compound; symmetry; system; functional; remark; result; expt.
LaPtInSi2; Pmm2; +2% uniaxial strain along [100]; LDA; -; electronic density of states at the Fermi level N(EF) 0.372 states/eV per atom; -
Bi2Te3-type In2Te3; R-3m; +2.4% biaxial strain in the (0001) plane; LDA; -; D(E) averaged from about 0.2 eV below to about 0.2 eV above EF 0.312 states/eV per atom; -
tetragonal FeNi; P4/mmm; -; BLYP; -; "D(E) averaged from about 0.2 eV below to about 0.2 eV above EF 1.061 states/eV per atom; spin polarisation near the Fermi level -52.70 %; largest local magnetic moment (spin contribution) 2.410 μ_B"; Fe0.5Ni0.5 (alloy, Fm-3m): ordered moment = 2.6 μB (for Fe, neutron diffraction and magnetometry)
rhombohedral SnIn5; R32; +2% biaxial strain in the (0001) plane, other dimensions held; PBE+SOC; doubtful: the k-mesh, or the interpolation on it, may be too coarse; D(E) averaged from about 0.2 eV below to about 0.2 eV above EF 0.532 states/eV per atom; -
trigonal PtMnTe2; P-3m1; +1.5% uniaxial strain along [11-20], other dimensions held; GGA-PBE; -; net magnetization 0.00 Bohr magnetons per atom; -
trigonal AlGa2N3; P3m1; -3% uniaxial strain along [11-20], other dimensions held; HSE06@PBE; -; computed band gap 3.74 eV; AlGa2N3 (alloy, P63mc): band gap = 4.09 eV (film, photoluminescence peak)
rutile GeO2; -; -; GGA-PBE; -; atomic volume 9.9 Å³ per atom; volume = 9.23 Å³/atom (diffraction)
CdPbSe2; P4/mmm; at 4 GPa; r²SCAN; -; computed band gap 0.00 eV; -